{"compound": "cubic TaKO₃", "space_group": "Pm-3m", "system": "initialized in Pm-3m symmetry", "method": "RPA@r2SCAN", "enthalpy of formation [eV atom⁻¹]": -2.9, "measured": "formation enthalpy -1408 kJ/mol (perovskite, powder, calorimetry)"}
{"compound": "monoclinic ordered Ga₀.₅Al₀.₅Sb", "space_group": "P2₁/m", "method": "MS2", "remark": "doubtful: it includes the strain energy of another functional's geometry", "enthalpy of formation [eV atom⁻¹]": -0.1}
{"compound": "AlB2-type CaSi₂", "method": "DFT-HSE06", "remark": "doubtful: it includes the strain energy of another functional's geometry", "enthalpy of formation [eV atom⁻¹]": -0.2, "measured": "CaSi2 (C12, R-3m): formation enthalpy -151 kJ/mol (298 K)"}
{"compound": "Cs2SnCl3Br", "space_group": "I4mm", "method": "DFT-HSE06", "remark": "doubtful: it includes the strain energy of another functional's geometry", "enthalpy of formation [eV atom⁻¹]": -1.6}
{"compound": "HgSnBi2", "space_group": "I-42d", "method": "rSCAN", "remark": "doubtful: it includes the strain energy of another functional's geometry", "enthalpy of formation [eV atom⁻¹]": 0.1}
{"compound": "CaAg", "space_group": "Cmcm", "method": "DFT-HSE06", "enthalpy of formation [eV atom⁻¹]": -0.3, "measured": "formation enthalpy -56 kJ/mol (by solution calorimetry)"}
{"compound": "tetragonal Cs₂SF₄Cl₂", "space_group": "I4/m", "method": "mBEEF", "enthalpy of formation [eV atom⁻¹]": -1.9}
{"compound": "Cs2ZrCl4Br2", "space_group": "C2/m", "method": "DFT-r2SCAN", "enthalpy of formation [eV atom⁻¹]": -2.2}
{"compound": "tetragonal Co₂CaSiSb", "space_group": "I4mm", "method": "DFT-r2SCAN", "enthalpy of formation [eV atom⁻¹]": -0.4}
{"compound": "cubic ZnPbNa₂F₆", "space_group": "Fm-3m", "method": "LAK", "remark": "doubtful: it includes the strain energy of another functional's geometry", "enthalpy of formation [eV atom⁻¹]": -2.7}
{"compound": "TiRu2RhAl2", "space_group": "Cmmm", "method": "DFT-HSE06", "enthalpy of formation [eV atom⁻¹]": -1.1}
{"compound": "orthorhombic InTi₂Hf₃", "space_group": "Cmmm", "method": "r2SCAN+D3(BJ)", "enthalpy of formation [eV atom⁻¹]": -0.1}
{"compound": "tetragonal MnLaBaO₄", "space_group": "I4mm", "method": "DFT-PBEsol", "enthalpy of formation [eV atom⁻¹]": -2.7}
{"compound": "trigonal TaV₂", "space_group": "P-3m1", "method": "DFT-PBEsol", "enthalpy of formation [eV atom⁻¹]": 0.1}
{"compound": "MgPt3O8", "space_group": "R-3m", "method": "HSE06+D3(BJ)", "enthalpy of formation [eV atom⁻¹]": -0.6}
{"compound": "tetragonal SnZnAgNaS₄", "space_group": "I-4", "method": "mBEEF", "enthalpy of formation [eV atom⁻¹]": -0.7}
{"compound": "rhombohedral WLuN₃", "space_group": "R3c", "method": "DFT-r2SCAN", "enthalpy of formation [eV atom⁻¹]": -1.1}
{"compound": "rhombohedral Ru₃WGe₄", "space_group": "R3", "method": "DFT (LDA)", "enthalpy of formation [eV atom⁻¹]": -0.1}
{"compound": "triclinic PN₂Cl₅", "space_group": "P1", "method": "DFT (LDA)", "remark": "doubtful: it includes the strain energy of another functional's geometry", "enthalpy of formation [eV atom⁻¹]": -0.6}
{"compound": "tetragonal Mo₅Ti", "space_group": "P4/mmm", "method": "DFT-HSE06", "remark": "doubtful: it includes the strain energy of another functional's geometry", "enthalpy of formation [eV atom⁻¹]": -0.1}
{"compound": "Ca2HgSSe2", "space_group": "Cmc21", "method": "PET-MAD-S 1.6 (machine-learned potential)", "enthalpy of formation [eV atom⁻¹]": -1.5}
{"compound": "monoclinic ordered Cd₀.₅Hg₀.₂₅Zn₀.₂₅Te", "space_group": "Cm", "method": "r2SCAN+D4", "remark": "doubtful: it includes the strain energy of another functional's geometry", "enthalpy of formation [eV atom⁻¹]": -0.4}
{"compound": "monoclinic LaSeS", "space_group": "Cm", "method": "r2SCAN+SOC", "enthalpy of formation [eV atom⁻¹]": -2.0}
{"compound": "tetragonal ordered Sr₀.₈Ca₀.₂O", "space_group": "I4/m", "method": "SevenNet-l3i5 (machine-learned potential)", "enthalpy of formation [eV atom⁻¹]": -2.8}